According to r2SCAN meta-GGA, cubic K3InCl6 [Fm-3m] (under 4.5 GPa pressure) has a cell volume per atom of 27.4 Å³ per atom. As measured, K3InCl6 (P21/c) at ambient pressure has a volume of 27.65 Å³/atom (295 K, diffraction).
At the r2SCAN+rVV10 level, hexagonal Pb3Ag3AsP2 [P-6] (remark: doubtful: it includes the strain energy of another functional's geometry) shows an E_form of 0.08 eV/atom.
According to DFT (PBE), rhombohedral zinc germanium phosphide [R3m] has a cell volume per atom of 20.7 Å³ per atom. As measured, ZnGeP2 (I-42d) has a volume of 20.05 Å³/atom (diffraction).
At the DFT (PBEsol) level, zinc-blende gallium nitride shows an electron band mass of 0.16 mₑ. Measurements on GaN (F-43m) find an electron mass of 0.15 m_e (zincblende, band edge).
According to DFT (PBE), tetragonal Ca2TiRuO6 [P4/mmm] has a cell volume per atom of 11.8 Å³ per atom.
According to DFT (PBE), monoclinic ordered Sc0.75In0.25N [C2/m] has an electron band mass of 0.48 mₑ.
At the DFT-LDA level, trigonal ordered In0.75Ga0.125Al0.125N [P3m1] (+1.5% equibiaxial strain in (0001)) shows a cell volume per atom of 14.1 Å³ per atom.
At the DFT (PBEsol) level, Sc4InN5 [I4/mmm] shows a cell volume per atom of 11.5 Å³ per atom.
According to DFT (PBEsol), CaCl2-type calcium bromide (under uniaxial strain of +1% in the [010] direction) (remark: without LO-TO splitting) has a top zone-centre optical mode of 210 cm^-1.
At the HSE06@PBE level, monoclinic B4As3Sb [Cm] (-3% biaxial strain parallel to (001), zero out-of-plane strain) shows a computed minimum direct band gap of 1.940 eV.
At the DFT (PBEsol) level, rhombohedral ordered Hf0.75Zr0.25Mo2 [R3m] (-1.6% equibiaxial strain in (0001)) shows a unit-cell edge length a of 5.222 angstrom, a c-axis lattice parameter of 26.43 angstrom, a mass per unit volume of 11.13 g/cm^3, an avg. NN distance rNN of 2.771 angstrom, a shortest Hf–X distance (X in the first shell) of 3.064 angstrom and a longest center-to-vertex distance in the Hf coordination polyhedron of 3.306 angstrom.
According to rigid-ion Morse (force field), CoNiO2 [R-3m] (-2.4% biaxial strain in the (0001) plane) has a ΔE vs. the undeformed cell of 13.01 meV atom⁻¹ and a half-trace of the in-plane stress tensor (compression negative) of -9.652 GPa.
According to rev-vdW-DF2, trigonal ordered W0.25Mo0.75Se0.75Te1.25 [P3m1] (remark: doubtful) has an electron band mass of 0.47 mₑ.
At the RPBE level, monoclinic ordered Ge0.3Si0.7 [Cm] (remark: doubtful: it includes the strain energy of another functional's geometry) shows an E_form of 0.03 eV/atom.
At the DFT-LDA level, rhombohedral gallium arsenide [R-3m] shows a cell volume per atom of 22.5 Å³ per atom. Experimentally, GaAs (F-43m) has a volume of 22.59 Å³/atom (diffraction).
At the DFT (PBEsol) level, trigonal VFeC [P3m1] (under 8 GPa pressure) shows a magnetization M of 0.23 μB per atom.